DFT results

Calculations on orthorhombic ordered GaAs0.5P0.5 (Pmc21) with DFT (PBEsol) yield a harmonic average of the effective mass of holes over crystal directions of 0.184 mₑ, a shear modulus (VRH average) of 47.22 GPa, a VRH Young's modulus of 117.6 GPa, a Poisson's ratio ν_H in the Hill approximation of 0.245 and a Vickers hardness predicted by an empirical model of 7.130 GPa.
Calculations on orthorhombic RhPb2 (Fddd) (same cell size and shape as RhIn2) with DFT (PBEsol) yield an electronic DOS in a window of about ±0.4 eV centered on the Fermi energy of 0.500 states/eV per atom.
With r2SCAN meta-GGA, we obtain for tetragonal HfMnRhFe (P-42m) an electronic DOS in a window of about ±0.4 eV centered on the Fermi energy of 0.797 states/eV per atom, a spin polarization near E_F of 13.63 % and a largest local spin magnetic moment μ_spin of 3.624 Bohr magnetons.
With LDA (VWN), we obtain for tetragonal Ti2Co (I4/mmm) a magnetic moment per atom of 0.00 μB/atom.
With HSE06 hybrid DFT, we obtain for tetragonal TaTiN (P4/nmm) a calculated E_gap of 0.00 eV.
With r2SCAN meta-GGA, we obtain for trigonal Pb3Mg3S2Se4 (P-3m1) a ΔH_f of -1.03 eV/atom.
Calculations on Ga2B2N3As (Imm2) with rev-vdW-DF2 yield a ΔH_f of -0.02 eV/atom.
Calculations on Au2AgSb (P4/mmm) with PET-MAD-S 1.6 (machine-learned potential) yield an elastic modulus C44 of 9.78 GPa and a Poisson's ratio ν_H in the Hill approximation of 0.466.
Calculations on tetragonal UFe4Si4 (I4/m) ((001) in-plane biaxial strain of +2.4%) with r2SCAN meta-GGA (remark: not the ground state) yield a magnetic moment per atom of 1.18 μB/atom.
Calculations on C20H8N2S4 (P21) (at 3 GPa) with r²SCAN+D3(BJ) (remark: without LO-TO splitting) yield a highest optical phonon frequency at Γ of 3287 cm⁻¹.
With HSE06 hybrid DFT, we obtain for Mg2AgAlS4 (Fmm2) a cell length a of 8.090 Å, a lattice parameter b of 8.089 Å, a unit-cell parameter c of 10.76 Å, a crystal density of 2.940 g/cm^3 and an average nearest-neighbor distance of 2.345 Å.
Calculations on monoclinic C16H28N2O2Zn (C2) with DFT-LDA (remark: doubtful: the cell isn't fully relaxed) yield a ΔH_f of -0.34 eV/atom.
With rVV10, we obtain for monoclinic PdWS2Se2 (C2/m) an average volume per atom of 20.7 Å³ per atom.
With DFT-LDA, we obtain for orthorhombic ordered SnS0.5Te0.5 (Amm2) a ΔH_f of -0.33 eV/atom.
With DFT (PBEsol), we obtain for cubic FeIr3 (Pm-3m) (uniaxially strained by -1.6% along [001]) a magnetic moment per atom of 0.00 μB/atom.
With DFT (PBEsol), we obtain for tetragonal TiNbAs (P4/nmm) an average volume per atom of 16.0 Å³ per atom.
With r2SCAN meta-GGA, we obtain for hexagonal LaSH (P-6m2) a bulk elastic modulus of 83 GPa.
With DFT (PBEsol), we obtain for hexagonal CaNbB4 (P6/mmm) an electronic DOS in a window of about ±0.2 eV centered on the Fermi energy of 0.323 states/eV per atom, a shear modulus (VRH average) of 190.2 GPa, a VRH Young's modulus of 430.6 GPa, an elastic modulus C11 of 510.8 GPa, an elastic modulus C12 of 52.40 GPa and an elastic modulus C13 of 70.32 GPa.
Calculations on Ir5Au (Cmmm) (+2% biaxial strain in the (100) plane) with CHGNet 0.3.0 (machine-learned potential) yield a total energy per atom referenced to zero strain of 6.552 meV atom⁻¹ and a mean in-plane stress (negative in compression) of 3.198 GPa.
Calculations on rhombohedral ordered Cd0.8Zn0.2S0.2Te0.8 (R3m) with DFT (PBEsol) yield a harmonic average of the effective mass of holes over crystal directions of 0.141 mₑ, a shear modulus (VRH average) of 15.91 GPa, a VRH Young's modulus of 42.71 GPa, an elastic modulus C11 of 69.67 GPa and an elastic modulus C12 of 33.34 GPa.
With DFT (PBEsol), we obtain for In4Se3 (R-3m) a ΔH_f of -0.38 eV/atom.
Calculations on rhombohedral Zr3Si4C7 (R3m) with SevenNet-0 (machine-learned potential) yield an elastic modulus C44 of 31.32 GPa, a Poisson's ratio ν_H in the Hill approximation of 0.357, a longitudinal wave speed c_L in a polycrystal of 7.844 km/s, a transverse sound velocity v_t of the polycrystalline aggregate of 3.695 km/s and a Θ_D (elastic) of 527.9 K.
Calculations on orthorhombic Cu2ZnGeTe3Se (Amm2) (Cm atomic arrangement with 42% mixed pairs) with r2SCAN meta-GGA yield an average volume per atom of 25.8 Å³ per atom.
With r2SCAN meta-GGA, we obtain for half-Heusler TiNiSn (F-43m) a shear modulus (VRH average) of 76.28 GPa, a VRH Young's modulus of 193.0 GPa, an elastic modulus C11 of 245.3 GPa, an elastic modulus C12 of 82.76 GPa and an elastic modulus C44 of 73.13 GPa. Measurements on it find a shear modulus of 67.5 GPa (half-Heusler, isotropic polycrystal, printed as c44, RUS) and a Young's modulus of 171.6 GPa.